First-principles data

Formula	Symmetry	System	Theory	Result	experiment
In2TeSe	P3m1	sheet, 2 layers	DFT-LDA	E_vac − E_CBM 4.69 eV	-
ScCu3In2O6	C2/m	neutral H interstitial, 36-atom cell	PBE0	calculated highest occupied to lowest unoccupied eigenvalue gap 2.340 eV; total spin moment per cell 1 μB; maximum atom-resolved spin moment 0.235 μB	-
C54 TiGe2	Fddd	-	r2SCAN meta-GGA	atomic volume 15.8 Å3/atom	volume = 15.97 Å³/atom (diffraction)
L12 FePd3	-	-	LDA (VWN)	D(E) averaged from about 0.2 eV below to about 0.2 eV above E_F 1.035 states/eV per atom; ⟨v_F⟩ 2.740 10⁵ m/s; DOS spin polarization near E_F -48.71 %; maximum atom-resolved spin moment 3.276 μB	ordered moment = 2.73 μB (Cu3Au type, for Fe, 300 K, neutron diffraction and magnetization)